LaNi in Cmcm by HSEsol → atomic volume 22.0 Å3/atom
cubic Sc₂O₃ in Ia3̄, cubic by r2SCAN → static εr 15.6; vs lab value: static permittivity 14.5
B19 TiPt by OFR2 → unit-cell parameter a 4.590 angstrom, lattice constant b 2.745 angstrom, unit cell dimension c 4.827 angstrom; vs lab value: a = 4.59 Å (powder, X-ray diffraction, on the paper's own axes)
CsLu7Se11 in Cmce by optB86b-vdW → atomic volume 28.1 Å3/atom; vs lab value: volume 28.19 Å³/atom (293 K, diffraction)
CsCl-type ScRu by HSE06 → unit-cell parameter a 3.188 angstrom; vs lab value: a = 3.203 Å (experimental lattice constant quoted from earlier work)
monoclinic Cu₂SnS₃ by rev-vdW-DF2 → formation energy per atom -0.37 eV atom⁻¹; vs lab value: formation enthalpy -263.8 kJ/mol (powder, measured enthalpy of 2CuS + SnS reaction)
stannite Cu₂ZnGeSe₄ in I4̄2m, tetragonal by HSE06 → unit-cell parameter a 5.601 angstrom, unit cell dimension c 11.276 angstrom; vs lab value: a = 5.606 Å (reported as stannite, Cu/Zn disorder likely, X-ray diffraction)
Magnéli phase Ti₄O₇ by LDA → Ti spin magnetic moment ms 0.00 μB
HoFeO₃ in Pnma, orthorhombic, using the r2SCAN-rVV10 relaxed structure by HSE06 (remark: on the structure from r²SCAN+rVV10, of the electrons alone, at long wavelengths) → index of refraction 2.23, birefringence δ 0.0548; vs lab value: size of the birefringence 0.042 (orthorhombic perovskite, at 633 nm)
cubic HgF₂ by PBE+D3 → formation energy per atom -1.42 eV atom⁻¹; vs lab value: formation enthalpy -405 kJ/mol (298 K)
B1 BaO by r2SCAN (remark: of the electrons alone, at long wavelengths) → index of refraction 1.97, birefringence δ 0.000; vs lab value: refractive index 1.98 (rock-salt, at 589 nm)
AlTi4N3 in P63/mmc by revTPSS → isotropic shear modulus 160 GPa, tensile modulus (isotropic) 382 GPa, isotropic Poisson ratio ν 0.195, C11 425 GPa, C12 108 GPa, C13 109 GPa; vs lab value: shear modulus 127 GPa (polycrystal, less than 1 vol% TiN), Young's modulus 310 GPa (polycrystal, 295 K, ultrasonic pulse-echo), Poisson's ratio 0.22
LiNO₃ in R3̄c, rhombohedral by rev-vdW-DF2 → unit-cell parameter a 4.704 angstrom, unit cell dimension c 15.000 angstrom; vs lab value: a = 4.68, c = 15.23 Å (G0_1 type)
double perovskite Cs₂NaFeCl₆ in Fm3̄m, cubic by PBEsol, harmonic, on the crystal relaxed again in that → top Γ-point phonon frequency ν_max with the long-range dipole-dipole (LO-TO) correction 287 cm-1
PrB₆ in Pm3̄m, cubic by SCAN → formation energy per atom -0.53 eV atom⁻¹
orthorhombic Sb2Se3 in Pnma by revPBE (remark: it relaxed far from the starting structure) → unit-cell parameter a 18.098 angstrom, lattice constant b 4.064 angstrom, unit cell dimension c 11.178 angstrom; vs lab value: a = 11.68 Å (300 K, on the paper's own axes)